DFT results

| Compound | Space group | Case | experimental value | Theory | Calculated direct gap Eg,dir [eV] |
|---|---|---|---|---|---|
| BN | No. 225 | - | BN (hexagonal layered, P63/mmc): smallest direct gap 6.36 eV (film, 300 K, photocurrent excitation spectroscopy) | hybrid DFT (HSE06) | 7.258 |
| GaAl2N3 | No. 8 | -0.5% isotropic strain within the (001) plane | GaAl2N3 (alloy, P63mc): band gap 4.87 eV (film, optical transmittance and reflectance) | DFT (PBE) | 3.178 |
| ordered WS1.25Se0.75 | No. 8 | Cm-ordered, unlike-pair fraction 25% | - | HSE06@PBE | 1.858 |
| Si2GeN4 | P21/m | -2% uniaxial strain along [010] | - | GFN1-xTB (tight binding) | 3.807 |